crystal, symmetry, case, measured, theory, remark, result
aluminum tantalum carbide Al4TaC4, #164, -, -, SevenNet-0 (machine-learned potential), -, K_0 179 GPa
HgZnSSe, R3m, -, -, PET-OMAD-S (machine-learned potential), -, K_0 59 GPa
AgBiNCl, #160, at 0.5 GPa, -, rev-vdW-DF2, -, change in cell volume -0.736 %
PbCuPF, #123, at the lattice parameters of SnCuPF, -, r²SCAN, -, calculated bandgap energy 0.00 eV
lithium copper sulfide LiCuS2, #58, at the lattice parameters of LiAgS2, -, mBJ, -, calculated E_g^dir 1.015 eV
Ba3SrO4, Pm-3m, +4.5% uniaxial strain along [001], -, MACE-MPA-0 (machine-learned potential), -, strain energy 11.06 meV per atom; stress along the uniaxial loading direction (positive for tension) 3.465 GPa
Ba2MgIrO6, Fm-3m, -, -, GGA-PBE, -, density ρ 7.157 g/cm^3; ⟨d_NN⟩ 2.163 Å; lattice constant a 8.168 Å; average nearest-neighbor distance at the 6-coordinate Mg site 2.123 Å
In3AlN4, R3m, -1% biaxial strain in the (10-10) plane, -, SevenNet-0 (machine-learned potential), -, volume 14.5 Å3/atom
indium silver bromide InAgBr2, #160, at 4 GPa, -, GGA-PBEsol, -, lattice constant a 3.649 Å; unit cell dimension c 27.55 Å; density ρ 5.996 g/cm^3; ⟨d_NN⟩ 2.645 Å; min. Ag–1NN distance 2.496 Å; longest Ag–neighbour distance in the first coordination sphere 2.645 Å
Sn2GeSi3N8, #6, "ε_[001] = -3.6%, uniaxial", -, SevenNet-0 (machine-learned potential), -, volume 12.8 Å3/atom
Ti2SiGeO8, #44, -3% isotropic strain within the (001) plane, -, r²SCAN, -, strain energy 24.25 meV per atom; average in-plane stress (σ_xx + σ_yy)/2 (tensile > 0) -13.81 GPa
SnSiC2, P3m1, P3m1 order with 38% unlike pairs, -, GGA-PBE, -, density ρ 5.306 g/cm^3; ⟨d_NN⟩ 1.973 Å; lattice constant a 3.346 Å; unit cell dimension c 22.05 Å
delafossite AgAlO2, R-3m, -, -, GGA-PBE, -, calculated E_g^dir 2.946 eV
Na-Pt-Al compound NaPt3Al, #191, -, -, WC, -, density of states N(E) averaged over approximately E_F ± 0.2 eV 0.345 states/eV per atom
GeBiSb3Te7, P3m1, +0.75% biaxial strain in the (0001) plane, -, SCAN, -, calculated E_g^dir 0.276 eV
barium calcium zirconium oxide BaCaZr2O6, #38, -, -, MACE-MPA-0 (machine-learned potential), without LO-TO splitting, highest optical phonon frequency at Γ 757 1/cm
face-centered cubic Mg, -, -, "Mg (P63/mmc): transverse speed of sound 3050 m/s (298 K, annealed), Debye temperature 406 K; Mg (phase not stated): longitudinal speed of sound 5.77 km/s (bulk (plate) velocity)", PET-OMat-S (machine-learned potential), -, longitudinal wave velocity of the polycrystalline aggregate 4.972 km/s; polycrystalline transverse sound velocity 2.617 km/s; Debye temperature (elastic) 307.0 K
InAl3P2As2, #25, -, -, r²SCAN, -, average electron effective mass 0.30 mₑ
rubidium cadmium nickel fluoride Rb2Cd3NiF10, #2, -, -, r²SCAN, -, maximum local spin moment 1.760 Bohr magnetons
MnCoSeTe, #156, -, -, r²SCAN, -, density of states N(E) averaged over approximately E_F ± 0.2 eV 0.431 states/eV per atom; ⟨v_F⟩ 4.173 10⁵ m/s; spin polarization ratio near the Fermi energy 34.95 %; maximum local spin moment 4.081 Bohr magnetons
ScBiSb2Te6, -, "two-dimensional crystal, in-plane strain: +1.5%, biaxial", -, GGA-PBE, doubtful, conduction band minimum below the vacuum level 4.08 eV
BiSbO4, P-4m2, at 10 GPa, "BiSbO4 (C2/c) at ambient pressure: volume 12.86 Å³/atom (293 K, diffraction)", GGA-PBEsol, -, volume 12.0 Å3/atom
ordered Hf0.5Ti0.5O2, #119, -0.75% isotropic strain within the (001) plane, -, PET-MAD-S 1.6 (machine-learned potential), -, lowest ω_opt(Γ) (< 0 if imaginary) -118.6 1/cm
Zn4GeSiO8, #156, -, -, GGA-PBEsol, -, harmonic mean of the directional hole effective masses 1.290 mₑ